First-principles data

Compound & Space group & System & Functional & Remark & Result & measured \\
\hline
Cd4Hg3SeTe6 & R3m & - & Stillinger-Weber (force field) & - & K_0 44 GPa & - \\
TlGaBi2 & P4/mmm, tetragonal & - & DFT (PBE) & doubtful: the k-mesh, or the interpolation on it, may be too coarse & DOS within ~0.2 eV of E_F 0.449 states/eV per atom; average Fermi velocity 6.514 10⁵ m/s & - \\
CaLaSn6 & P4/mmm, tetragonal & ε_biax = +2% in the (110) plane & PET-OMAD-S (machine-learned potential) & - & strain energy E_s 5.549 meV atom⁻¹; average of the two in-plane principal stresses (tension taken as positive) 1.674 GPa & - \\
HfSnO4 & F-43m, cubic & - & GW (G0W0 from LDA) & - & computed E_gap 6.31 eV & - \\
ordered In1.5Ga0.5O3 & R32, rhombohedral & - & PBE+D3(BJ) & - & computed lowest direct band-gap energy E_dir 1.465 eV & - \\
wurtzite indium antimonide & - & - & DFT (r2SCAN) & without LO-TO splitting & highest Γ-point phonon frequency 176 cm⁻¹ & InSb (zincblende, F-43m): highest zone-centre phonon = 179.6 cm⁻¹ (300 K, polarized micro-Raman) \\
RuSi2 & I4/mmm, tetragonal & - & DFT (PBEsol) & - & formation energy -0.30 eV atom⁻¹ & RuSi2 (phase not stated): formation enthalpy = -16 kcal/mol (298 K) \\
ordered WS1.5Se0.5 & - & 2D slab, uniaxial ε = +3% along the shortest lattice translation & DFT (LDA) & - & unit-cell edge length a 3.247 Å; b lattice parameter 5.419 Å; mean NN distance 2.394 Å; height difference Δz between the highest and lowest atoms 3.244 Å; shortest S–X distance (X in the first shell) 2.367 Å; first-shell S bond distance (max.) 2.405 Å & - \\
ordered AlSe0.5S0.5 & P-6m2, hexagonal & biaxially strained by +2.4% in the (0001) plane, cell otherwise fixed & GW (G0W0 from PBE) & - & computed lowest direct band-gap energy E_dir 3.096 eV & - \\
chromium(III) telluride & R-3, rhombohedral & - & PET-OMat-S (machine-learned potential) & - & formation energy -0.21 eV atom⁻¹ & - \\
ordered Ge0.5Sn0.5PbC & P3m1, trigonal & - & PET-MAD-S 1.6 (machine-learned potential) & - & stiffness matrix element C44 3.72 GPa & - \\
TiNbCrN3 & P3m1, trigonal & - & SevenNet-0 (machine-learned potential) & - & lowest Γ-point phonon frequency excluding acoustic modes (imaginary reported as negative) 89.00 cm⁻¹ & - \\
Si2GeO6 & C222, orthorhombic & - & GLLB-SC & - & average electron effective mass 0.61 m0 & - \\
Mn4Co8Ga3Si & R-3m, rhombohedral & - & DFT (PBE) & - & largest on-site spin moment 2.780 μ_B & - \\
Ni2AgSn2 & P3m1 & - & SevenNet-l3i5 (machine-learned potential) & - & G_Hill 27.86 GPa; polycrystalline Young's modulus (Hill) 76.41 GPa; stiffness matrix element C11 139.5 GPa; stiffness matrix element C12 91.00 GPa; stiffness matrix element C13 70.78 GPa; stiffness matrix element C33 148.0 GPa & - \\
TiNb5CN5 & P4mm, tetragonal & - & PET-OMat-S (machine-learned potential) & - & formation energy -1.01 eV atom⁻¹ & - \\